Simulation summary

NbMo4 (R-3m) by PET-OMat-S (machine-learned potential) => shear modulus (VRH average) 96.70 GPa, Hill Young's modulus E_H 255.0 GPa, single-crystal elastic constant C11 356.4 GPa, single-crystal elastic constant C12 163.9 GPa, single-crystal elastic constant C13 181.9 GPa, single-crystal elastic constant C33 338.7 GPa
HfTiS₄ (No. 10) by PET-OMAD-S+D3(BJ) (machine-learned potential) => ΔE_f -1.57 eV per atom
Mn₆N (No. 162) by PBEsol+DMFT => calculated energy gap 0.00 eV
CsNaOsO₄ (No. 82), -0.5% biaxial strain in the (100) plane by PBEsol => atomic volume 22.9 Å³/atom
BaZnGe (No. 194), +2.4% biaxial strain in the (0001) plane by r2SCAN => lattice parameter a 4.530 Å, c 9.615 Å, density 5.351 g/cm³, mean distance to the closest neighbouring atom 2.928 Å, shortest Zn–neighbor distance in the first coordination shell 2.615 Å, maximum first-shell Zn–neighbour separation r_max 2.615 Å [lab value: unstrained BaZnGe (P63/mmc): a = 4.457, c = 9.655 Å (diffraction)]
CsPbIrH₆ (No. 156), on the lattice of RbPbIrH6 by PBEsol => calculated energy gap 2.08 eV
D019 WIr3 (P63/mmc) by mBEEF (remark: doubtful) => density of states within about 0.2 eV of the Fermi energy 0.565 states/eV per atom
Mo₄B₂SnGe (No. 187) by PBEsol (remark: without LO-TO splitting) => highest phonon wavenumber at q = 0 (without LO–TO splitting) 656 cm⁻¹
Hf₃ZrB₂S₂ (No. 156) by MACE-MPA-0 (machine-learned potential) => compression modulus 160 GPa
Cd₂Zn₃Se₅ (No. 44) by PET-OMAD-S (machine-learned potential) => average lattice thermal conductivity at 300 K 5.722 W/(m K), mean κ_lat of the monoisotopic crystal at T = 300 K 5.834 W/(m K)
Ge₂C₃ (No. 160) by r2SCAN (remark: without LO-TO splitting) => highest phonon wavenumber at q = 0 (without LO–TO splitting) 1003 cm⁻¹
Mo₂GaC (No. 160) by PBEsol => Debye temperature derived from elastic moduli 523.7 K
C49 HfGe₂ by r2SCAN => lattice parameter a 3.784 Å, unit cell dimension b 15.03 Å, c 3.754 Å, density 10.07 g/cm³, mean distance to the closest neighbouring atom 2.670 Å, shortest Hf–neighbor distance in the first coordination shell 2.759 Å [lab value: a = 3.793 Å (polycrystal, powder X-ray diffraction, on the paper's own axes)]
moissanite-6H (SiC), +1% biaxial strain in the (10-10) plane by PBEsol+D3(BJ) => atomic volume 10.3 Å³/atom [lab value: unstrained SiC (6-layer polytype, P63mc): volume = 10.36 Å³/atom (diffraction)]
In₂Ga₃P₄Sb (No. 8) by N12 => calculated energy gap 0.73 eV
Fr₄CuBr₃ (No. 65) by HSE06 => calculated lowest direct bandgap 2.795 eV
Zn₆SnO₈ (No. 225) by PBEsol (remark: doubtful) => total (electronic + ionic) dielectric constant 22.4
CuIn₂SbSe₂ (No. 119) by PET-OMat-S+D3(BJ) (machine-learned potential) => compression modulus 51 GPa
In₄Al₂NSbAs₄ (No. 6) by LDA => atomic volume 24.3 Å³/atom
Ti₃MoAl₂ (No. 164) by r2SCAN => softest optical mode frequency at q = 0 (negative if unstable) 145.6 cm⁻¹
Hf₃S₂Se₂Te₂ (No. 156), -2.25% biaxial strain in the (0001) plane by r²SCAN+D3(BJ) => lattice strain perpendicular to the (0001) planes 1.071 %
CaZnSn (No. 129) by LDA => density of states within about 0.2 eV of the Fermi energy 0.215 states/eV per atom
roquesite (CuInS₂) by r2SCAN => atomic volume 21.2 Å³/atom [lab value: volume = 21.04 Å³/atom (diffraction)]
ZrCo₂Zn (No. 225) by r2SCAN => density 8.525 g/cm³, mean distance to the closest neighbouring atom 2.589 Å, lattice parameter a 5.980 Å, avg. NN distance at the Zr site (8 neighbors) 2.589 Å
In₂Al₅Sb₇ (No. 160) by Hartree-Fock => calculated energy gap 6.32 eV
ZrV₃C₄ (No. 221) by PBEsol => ΔE_f -0.45 eV per atom
V3Au5 (Amm2), on the lattice of V3Ir5 by r2SCAN (remark: doubtful) => net spin moment 0.29 μB/atom
Rb₄ClBr₃ (No. 221), -1.2% uniaxial strain along [110] by PBEsol+D3(BJ) => softest optical mode frequency at q = 0 (negative if unstable) 29.00 cm⁻¹
TaTiMo₂ (No. 65) by r²SCAN+D3(BJ)-ATM => ΔE_f -0.07 eV per atom
Hf₃Al₂B₄ (No. 155), -0.8% uniaxial strain along [1-100] by HISS => calculated energy gap 0.00 eV
CaSn₂Te₃ (No. 71) by PBEsol (remark: doubtful) => m_h* (harmonic average over directions) 0.094 m₀
K₂BrCl (No. 187) by LDA (remark: doubtful: it includes the strain energy of another functional's geometry) => excess enthalpy over a mechanical mixture of P63/mmc KCl and P63/mmc KBr 10.46 meV per atom